Calculated properties

formula & symmetry & method & result & experimental value \\
\hline
B2CNi2Pr & I4/mmm & r2SCAN meta-GGA & absorption of a small sphere in water (400 to 700 nm) 16 μm²/μm³; absorption of a small sphere in water (700 to 1350 nm) 8.3 μm²/μm³ & - \\
CuF6HgK2 & I4/m & r2SCAN meta-GGA & nearest neighbours (Cu–F) 1.90 Å; nearest neighbours (Hg–F) 2.15 Å; nearest neighbours (K–F) 2.73 Å & - \\
Ag2AsLiO4 & I-4 & r2SCAN meta-GGA & electrons per atom (filled shells, Ag 4d) 9.9; band centre from the valence band top (filled shells, Ag 4d) -1.65 eV; electrons per atom (filled shells, As 4s) 0.5; band centre from the valence band top (filled shells, As 4s) -9.04 eV; electrons per atom (filled shells, As 4p) 1.2; band centre from the valence band top (filled shells, As 4p) -5.57 eV & - \\
AsBaNi & Pnma & r2SCAN+rVV10 & electrons per atom (filled shells, Ba 5p) 6.0; band centre from the Fermi level (filled shells, Ba 5p) -13.96 eV; electrons per atom (filled shells, Ni 3d) 9.0; band centre from the Fermi level (filled shells, Ni 3d) -1.77 eV; electrons per atom (filled shells, As 4s) 1.7; band centre from the Fermi level (filled shells, As 4s) -11.09 eV & - \\
Mg3Pd2Sc & Fd-3m & r2SCAN meta-GGA & colour CIELAB (L*) 83; colour CIELAB (a*) -1; colour CIELAB (b*) 3; colour CIELAB (C*) 3 & - \\
Bi2Cs3TbTe6 & C2/m & r2SCAN+rVV10 shifted to the HSE06 gap & refractive index at long wavelengths 2.96; electronic permittivity 8.79; refractive index at 589 nm 3.67; birefringence at long wavelengths 0.292; birefringence at 589 nm 0.719; onset of direct absorption at 1 per μm 2.45 eV & - \\
AlB12C2 & Cm & r2SCAN shifted to the HSE06 gap & theoretical onset above band gap 0.29 eV; onset of direct absorption at 10 per μm 1.13 eV; direct absorption at 589 nm 23 per μm; efficiency of an ideal solar cell 0.5 μm thick by direct absorption 20.4 % & - \\
C12H10Cl3N2Sb & P-1 & r2SCAN+rVV10 & elastic constant (C11) 60.3 GPa; elastic constant (C12) 37.4 GPa; elastic constant (C13) 4.3 GPa; elastic constant (C22) 36.2 GPa; elastic constant (C23) 6.1 GPa; elastic constant (C33) 16.4 GPa & - \\
Y3Mg3Pt2Ag & P-62m & r2SCAN meta-GGA & mean Bader charge (Y) 1.63 e; mean Bader charge (Mg) 1.36 e; mean Bader charge (Pt) -2.97 e; mean Bader charge (Ag) -3.01 e & - \\
SrAg2Al & P63/mmc & r2SCAN meta-GGA & states at the Fermi level per eV per atom of its element (Sr 4d) 0.46; states at the Fermi level per eV per atom of its element (Ag 4d) 0.062; states at the Fermi level per eV per atom of its element (Al 3p) 0.87 & - \\
C12H13N3O & P-1 & r2SCAN+rVV10 & electrons per atom (filled shells, C 2p) 2.7; band centre from the valence band top (filled shells, C 2p) -5.21 eV; electrons per atom (filled shells, H 1s) 0.7; band centre from the valence band top (filled shells, H 1s) -5.52 eV; electrons per atom (filled shells, O 2p) 4.6; band centre from the valence band top (filled shells, O 2p) -3.99 eV & - \\
B4O12Sc3Sr & R32 & r2SCAN meta-GGA & shear modulus 47.7 GPa; Young's modulus 128 GPa; Poisson ratio 0.35; density 3.36 g/cm³; hydrostatic bulk modulus 131 GPa; universal anisotropy index 1.9 & - \\
Ca2Cu4Ga3Mg & P-4m2 & r2SCAN meta-GGA & colour CIELAB (L*) 89; colour CIELAB (a*) -5; colour CIELAB (b*) 9; colour CIELAB (C*) 11 & - \\
Ni15Si4Ti & P4/mmm & r2SCAN meta-GGA & plasma frequency 1.76 eV; rms Fermi velocity 1.53 ×10⁵ m/s; resistivity times mean free path 27.8 ×10⁻¹⁶ Ω m²; lowest plasma frequency 1.44 eV; highest plasma frequency 1.90 eV; resistivity times mean free path along best axis 24.8 ×10⁻¹⁶ Ω m² & - \\
AcMoO8P2 & P-3 & r2SCAN+U & formation energy -2.9 eV/atom & - \\
Bi2K8Se & Immm & r2SCAN+rVV10 & distance to the next valence band 0.01 eV & - \\
Co4P4Ta5 & I4/m & r2SCAN meta-GGA & theoretical band gap with spin-orbit coupling 0.00 eV & - \\
AcPaPb2S6 & R3 & r2SCAN+rVV10 & mean Bader basin volume (Pb) 25.9 Å³; mean Bader basin volume (Ac) 25.5 Å³; mean Bader basin volume (Pa) 19.1 Å³; mean Bader basin volume (S) 32.1 Å³ & - \\
Sb2SeSn4Te & Fmm2 & HSE06 hybrid DFT & theoretical band gap 0.0 eV & - \\
niobium dioxyfluoride (NbO2F) & Imma & HSE06 hybrid DFT & theoretical band gap 3.5 eV & NbO2F (alloy, Pm-3m): band gap = 3.2 eV \\
Hf2IrMn & P4/mmm & r2SCAN meta-GGA & states at the Fermi level per eV per atom of its element (Hf 5d) 0.13; states at the Fermi level per eV per atom of its element (Mn 3d) 0.11; states at the Fermi level per eV per atom of its element (Ir 5d) 0.38 & - \\
YSeF & P-6m2 & r2SCAN meta-GGA & bulk over shear modulus 2.01; longitudinal sound speed 5.41 km/s; transverse sound speed 2.96 km/s; mean sound speed 3.30 km/s; Debye temperature 373 K; minimum lattice thermal conductivity 0.91 W/(m K) & - \\
AsS4Sc6 & Cmcm & r2SCAN meta-GGA & volume 19 Å³/atom & - \\
Y6Fe2Al & Immm & r2SCAN meta-GGA & states at the Fermi level 0.72 per eV per atom & - \\